Computed values

Task: estimate the GW (G0W0@r²SCAN) result for Na4MgIn2TiS8 (C2/m).
Answer: theoretical band-gap energy 2.26 eV

Q: What does r2SCAN give for the (100) surface plane of cubic Cs$_2$KAs (No. 216) (remark: may be polar)?
A: The E$_{surf}$ is 0.41 J m⁻².

Q: What does r2SCAN give for RuO2 (Pbcn)?
A: The crystal density is 7.12 g/cc, the E$_{coh}$ is 5.14 eV atom⁻¹ and the DOS at the Fermi level is 0.207 per eV per atom.
Experiment gives RuO2 (P42/mnm) a cohesive energy of 5.02 eV per atom (heats of formation). Experiment gives RuO2 (tetragonal, P42/mnm) a density of 6.97 g/cm³ (relative density).

Q: What does r2SCAN give for tetragonal Sr$_2$Ge$_2$Si (No. 132)?
A: The theoretical band-gap energy is 0.00 eV.

Task: estimate the r²SCAN+U+rVV10 result for orthorhombic Ba$_4$MgScRuMoO$_{12}$ (No. 59).
Answer: mean atomic volume 13.3 Å^3/atom

Task: estimate the r2SCAN result for tetragonal NiPd$_5$Se (No. 123) (remark: the magnetic order is undecided).
Answer: maximum local magnetic moment 1.42 μB, magnetization 0.20 T, magnitude of the spin polarisation P at the Fermi energy 23 % and energy of the lowest non-ferromagnetic order relative to the ferromagnetic state 2 meV per magnetic atom

Task: estimate the PBEsol+U+V result for tetragonal V$_3$O$_4$ (No. 109) (element: V).
Answer: mean U_LR 6.21 eV, metal–ligand Hubbard ⟨V⟩ (LR) 1.17 eV and d-state share of the valence band edge calculated with PBEsol+U+V 85 %

Task: estimate the r2SCAN result for hexagonal Hf$_6$MnSb$_2$ (No. 189).
Answer: crystal density 12.10 g/cc, E$_{coh}$ 5.60 eV atom⁻¹ and DOS at the Fermi level 0.413 per eV per atom

Task: estimate the r2SCAN result for tetragonal Cu$_4$O$_3$ (No. 141).
Answer: maximum local magnetic moment 0.57 μB, magnetization 0.00 T and energy of the lowest non-ferromagnetic order relative to the ferromagnetic state -30 meV per magnetic atom
When Cu4O3 (I41/amd) is measured, the ordered moment is 0.46 μB (single crystal, for Cu, single-crystal neutron diffraction).

Q: What does r²SCAN+U give for orthorhombic NiIr$_2$O$_5$ (No. 58) (remark: the magnetic order is undecided)?
A: The net spin moment is 0.00 μB per atom.

Q: What does r²SCAN+DMFT at 600 K with a fixed double counting give for MnCoB (Pnma) (double counting: fixed, bands: r2scan, kelvin: 600)?
A: The magnetic-ion contribution to the states at the poorer edge of the DMFT gap (0 if there is no gap or a wide band sets it) is 0.00 %.

Q: What does r2SCAN give for hexagonal GdCo (No. 194) (remark: not an altermagnet)?
A: The transport spin polarization for the optimal current direction is 0.00 %, the maximum altermagnetic spin splitting is 0.00 eV and the average altermagnetic (AM) splitting of opposite-spin bands is 0.000 eV.

Q: What does r2SCAN give for tetragonal Ni$_2$Pd$_4$Cu$_3$ (No. 139)?
A: The crystal density is 10.52 g/cc, the signed distance to the hull of all other phases (positive above) is 28 meV/atom, the E$_{coh}$ is 4.21 eV atom⁻¹ and the DOS at the Fermi level is 0.45 per eV per atom.

Task: estimate the r2SCAN result for hexagonal Fe$_3$In$_5$O$_{12}$ (No. 187).
Answer: mean atomic volume 12.2 Å^3/atom

Q: What does r2SCAN give for cubic Co$_2$Pd$_3$ (No. 213)?
A: The bulk modulus B$_0$ is 182 GPa.

Q: What does r²SCAN+U give for tetragonal MnNbO$_4$ (No. 109)?
A: The energy of the lowest non-ferromagnetic order relative to the ferromagnetic state is -15 meV per magnetic atom.